TiWO5 [Pmc2_1, No. 26] was studied in PET-OMAD-S (machine-learned potential), where its lowest zone-center optical phonon frequency (negative if imaginary) equals 47.19 cm⁻¹. Au2AgSn [P-6m2, No. 187] was studied in rSCAN, where its calculated bandgap energy equals 0.00 eV. Within optB88-vdW, ZrSiN2O [Cc] (remark: doubtful: it includes the strain energy of another functional's geometry) is found to have an enthalpy of formation of -2.04 eV per atom. Li7SbO6 [R3, No. 146] was studied in PBEsol, where its bulk modulus equals 93 GPa. TiSiC2 [P3m1, No. 156] was studied in LDA, where its me* equals 0.45 m₀. 1T-tin diselenide [P-3m1, No. 164] (-1% biaxial strain in the (0001) plane) was studied in LDA, where its energy relative to the unstrained structure equals 1.868 meV per atom and its half-trace of the in-plane stress tensor (compression negative) equals -1.233 GPa. Within PBE0@PBE, a two-dimensional crystal of BiSbSeTe2 is found to have a CBM depth below vacuum of 4.07 eV. CuZr [Cmcm, No. 63] (+1% uniaxial strain along [001]) was studied in SevenNet-0 (machine-learned potential), where its cell volume per atom equals 17.7 Å³/atom. Within PBEsol, Ti6VC2N5 [R3m, No. 160] (+1.5% biaxial strain in the (0001) plane) is found to have a density of electronic states g(E) within roughly 0.4 eV on either side of the Fermi level of 0.402 states/eV per atom, an energy relative to the unstrained structure of 7.507 meV per atom and a half-trace of the in-plane stress tensor (compression negative) of 8.556 GPa. Pb2AlBiO6 [Fm-3m, No. 225] (at 12 GPa) was studied in PBEsol, where its me* equals 0.26 m₀. Within revPBE, a two-dimensional crystal of ordered In0.5Ga0.5S (on the lattice of InGaSe2) is found to have a CBM depth below vacuum of 4.98 eV. Within PBE, YSc2Al2N5 [R-3m, No. 166] (remark: doubtful: it includes the strain energy of another functional's geometry) is found to have an enthalpy of formation of -1.45 eV per atom. Within MACE-MPA-0 (machine-learned potential), BiCoO2S [P4mm, No. 99] (remark: without LO-TO splitting) is found to have a maximum zone-center phonon frequency (no LO-TO splitting) of 353 cm⁻¹. Li2CoRhO4 [C2/m, No. 12] was studied in PBE (remark: doubtful), where its mh* (harmonic average over directions) equals 6.589 m₀. rock-salt lanthanum monotelluride was studied in r2SCAN, where its cell volume per atom equals 34.1 Å³/atom. In the lab, it shows a volume of 33.11 Å³/atom (diffraction). Within LDA, tungsten [Im-3m, No. 229] is found to have a bulk modulus of 336 GPa. When it is measured, the bulk modulus is 323.2 GPa (300 K). Within PET-OMat-S (machine-learned potential), InScMn2O6 [P-3m1, No. 164] (-1.2% biaxial strain in the (0001) plane) is found to have an energy relative to the unstrained structure of 2.922 meV per atom and a half-trace of the in-plane stress tensor (compression negative) of -3.347 GPa. Within GW (G₀W₀@PBE), cesium dichloroiodide [R-3m, No. 166] is found to have a calculated bandgap energy of 4.41 eV. Within r2SCAN, IrPtSi2 [Pmn21] (+0.5% uniaxial strain along [100]) is found to have a calculated bandgap energy of 0.00 eV. Within PBE0@PBE, Na5InSe2S2 [P2_1, No. 4] (+1% uniaxial strain along [001]) is found to have a calculated Eg^dir of 3.356 eV. ordered W0.5Mo0.5S1.5Se0.5 [P3m1, No. 156] (-0.8% biaxial strain in the (0001) plane) was studied in HSE06@PBE, where its calculated Eg^dir equals 1.513 eV. In6PAs4Sb [Pm, No. 6] was studied in PBE, where its enthalpy of formation equals -0.20 eV per atom. ZrTiCu2 [P4mm] (+1% biaxial strain in the (001) plane) was studied in PBEsol (remark: doubtful), where its net spin moment equals 0.25 μB/atom. Within r2SCAN, PbTiO2Se [P4/mmm, No. 123] (remark: doubtful: so small a gap may close between the k-points) is found to have a calculated bandgap energy of 0.06 eV. Within PBE+D3(BJ), ordered In0.5Ga0.5S0.375Se0.625 [P3m1, No. 156] (+4.5% shear strain between [1-100] and [0001]) is found to have an average nearest-neighbor distance ⟨dNN⟩ of 2.522 Å, a shortest Se–neighbor distance in the first coordination shell of 2.490 Å and a longest Se–X distance (X = first-shell neighbor) of 2.619 Å. ordered PbW0.5Mo0.5O4 [I-4, No. 82] (+3% biaxial strain in the (100) plane, other dimensions held) was studied in PBE (remark: doubtful), where its me* equals 1.19 m₀. Within PBE+U, a two-dimensional crystal of vanadium disulfide is found to have a calculated bandgap energy of 0.57 eV. rutile VO2 [P42/mnm] was studied in SevenNet-0 (machine-learned potential) (remark: doubtful: it relaxed to a cell whose proportions differ from the given one's by over 8%), where its cell volume per atom equals 10.3 Å³/atom. In experiments on it, the volume is 9.77 Å³/atom (diffraction). ordered PbSi1.5Ge0.5C2 [R3m, No. 160] was studied in r2SCAN, where its density of electronic states g(E) within roughly 0.2 eV on either side of the Fermi level equals 0.173 states/eV per atom. Within r2SCAN, ordered In0.2Ga0.8P [I-4m2, No. 119] is found to have an enthalpy of formation of -0.47 eV per atom. Within LDA, Ru2CoRh [Pmm2, No. 25] (remark: not the ground state) is found to have a density of electronic states g(E) within roughly 0.2 eV on either side of the Fermi level of 1.180 states/eV per atom, a ⟨vF⟩ of 3.425 10⁵ m/s, a degree of spin polarisation around EF of 5.36 % and a largest local magnetic moment (spin contribution) of 0.949 μB. Within PBEsol, VNbO4 [Cmmm, No. 65] (+1% biaxial strain in the (001) plane, other dimensions held) is found to have a density of electronic states g(E) within roughly 0.2 eV on either side of the Fermi level of 0.536 states/eV per atom, a degree of spin polarisation around EF of 82.46 %, a largest local magnetic moment (spin contribution) of 1.500 μB, an energy relative to the unstrained structure of 3.085 meV per atom and a half-trace of the in-plane stress tensor (compression negative) of 4.843 GPa.